Computed values

Eu3FeC3 (P6_3/m, hexagonal) by PBE+U → enthalpy of formation 0.19 eV per atom
δ-TiN by PBEsol → K_0 302 GPa [experimental value: bulk modulus = 325 GPa (cubic)]
TbN (Fm-3m, cubic), +1.6% [111] uniaxial strain, lateral dimensions fixed by PBEsol → ⟨v_F⟩ 0.651 10⁵ m/s, highest spin moment of any atom 6.014 Bohr magnetons [experimental value: unstrained TbN (Fm-3m): ordered moment = 7 μB (powder, for Tb, neutron diffraction)]
RbSnF3 (Pm-3m, cubic) by SevenNet-l3i5 (machine-learned potential) → Voigt–Reuss–Hill shear modulus 16.86 GPa, VRH-averaged elastic modulus E 44.82 GPa, c11 86.25 GPa, c12 22.60 GPa, c44 10.70 GPa, isotropic Poisson ratio (VRH) 0.330
InCu7O4 (C2/m, monoclinic) by r²SCAN → transverse wave speed c_T in a polycrystalline solid 1.124 km s⁻¹, θ_D from the mean sound velocity 157.8 K
ordered ZnSn0.5Ge0.5O3 (R3, rhombohedral), (0001) in-plane biaxial strain of +2.25%, no out-of-plane cell relaxation by MACE-MPA-0 (machine-learned potential) → strain energy 13.60 meV/atom, mean in-plane stress (negative in compression) 8.130 GPa
HfTaSSe3, two-dimensional (2D) nanosheet, isotropic in-plane strain of +1.6% by r²SCAN → vacuum work function 5.03 eV
TaVO5 (Pm, monoclinic), external pressure of 3 GPa by PBE → average volume per atom 12.4 Å3/atom [experimental value: TaVO5 (Pnma) at ambient pressure: volume = 16.19 Å³/atom (diffraction)]
TaWSe2Te2 (P-6m2, hexagonal), under biaxial strain of +0.75% in the (0001) plane by LDA → average DOS within approximately ±0.2 eV of the Fermi level 0.809 states/eV per atom
GaTe, sheet, -2.4% biaxial strain in its plane by PBE → computed bandgap energy 1.45 eV
Pd (Fm-3m, cubic) by PBE → average DOS within approximately ±0.2 eV of the Fermi level 2.230 states/eV per atom, ⟨v_F⟩ 2.754 10⁵ m/s, Voigt–Reuss–Hill shear modulus 43.28 GPa, VRH-averaged elastic modulus E 119.6 GPa, c44 63.67 GPa, transverse wave speed c_T in a polycrystalline solid 1.937 km s⁻¹ [experimental value: shear modulus = 44 GPa (ultrasonic pulse-echo overlap), Young's modulus = 117 GPa (cold worked), C44 = 71.6 GPa (fcc), transverse speed of sound = 1900 m/s (fcc)]
CdAs (Pbca), +0.8% biaxial strain in the (001) plane by PW91 (remark: doubtful: the gap is so narrow that the bands may be crossed or inverted) → computed bandgap energy 0.13 eV
In4P3As (P3m1) by GFN1-xTB (tight binding) (remark: without LO-TO splitting) → highest optical phonon frequency at Γ 346 cm-1
TaW4Mo3 (Cmmm), +2% uniaxial strain along [010] by r²SCAN → average DOS within approximately ±0.2 eV of the Fermi level 0.424 states/eV per atom, strain energy 6.796 meV/atom, σ_uniaxial (tensile > 0) 6.761 GPa
Ga3PSb2 (Imm2), -3.6% biaxial strain in the (010) plane by r²SCAN → minimum optical phonon frequency ω_min at the Γ point (imaginary modes negative) 55.80 cm-1
AlB5N3As3 (Cm, monoclinic) by GFN1-xTB (tight binding) → minimum optical phonon frequency ω_min at the Γ point (imaginary modes negative) 162.0 cm-1
CoNi3Si8 (Cmmm, orthorhombic) by PBE (remark: doubtful: it includes the strain energy of another functional's geometry) → enthalpy of formation -0.39 eV per atom
Tl3PBr6 (Fm-3m, cubic), external pressure of 0.5 GPa by PET-OMat-S (machine-learned potential) → average volume per atom 35.2 Å3/atom
TaAl2 (P6/mmm) by SCAN → average DOS within approximately ±0.2 eV of the Fermi level 0.623 states/eV per atom, ⟨v_F⟩ 4.266 10⁵ m/s
rhombohedral Al4C3, +2% axial strain in the [0001] direction by optB88-vdW → computed smallest valence-to-conduction band gap at the same k-point 2.111 eV
CdSiMoO6 (P312, trigonal) by PBE0@PBE → computed bandgap energy 4.31 eV
SnHfO3 (Pm-3m, cubic) by PBEsol (remark: doubtful) → enthalpy of formation -2.53 eV per atom
LaLuO3 (P3m1, trigonal) by PW91 → conduction-band effective mass 1.22 m_e
TaNbCN (P-6m2, hexagonal), (0001) in-plane biaxial strain of +2%, no out-of-plane cell relaxation by PBEsol → mean distance to the closest neighbouring atom 2.238 Å, shortest Nb–neighbor distance in the first coordination shell 2.238 Å, longest Nb bond length in the first coordination shell 2.288 Å
EuRu2Ga10 (Cmcm, orthorhombic) by PBE+U → highest spin moment of any atom 6.710 Bohr magnetons
Mo4Ag (Fmmm), -1.5% uniaxial strain along [010] by PET-MAD-S 1.6 (machine-learned potential) → strain energy 2.420 meV/atom, σ_uniaxial (tensile > 0) -3.114 GPa
Y3GaN4 (R-3m, rhombohedral) by PBE → mass density 6.041 g/cm³, mean distance to the closest neighbouring atom 2.363 Å, unit-cell edge length a 3.400 Å, unit-cell parameter c 32.33 Å, ⟨d_NN⟩ (Ga site, 6-fold coordination) 2.284 Å
TaW2CuAl7 (Cm, monoclinic) by r²SCAN+rVV10 (remark: doubtful: it includes the strain energy of another functional's geometry) → enthalpy of formation -0.16 eV per atom
Na2Zn2CSe (P4mm, tetragonal), +3% axial strain in the [110] direction by PBE+D3(BJ) → computed bandgap energy 0.77 eV
LaAlO3 (Imma, orthorhombic), [100], [010] shear strain component = +2.25% by SevenNet-0 (machine-learned potential) → strain energy 1.315 meV/atom, τ 2.022 GPa
Ta5NbN3 (Cm, monoclinic) by r²SCAN → average volume per atom 13.3 Å3/atom
ScCoH2 (Pmmm, orthorhombic) by PET-OMat-S (machine-learned potential) → enthalpy of formation -0.22 eV per atom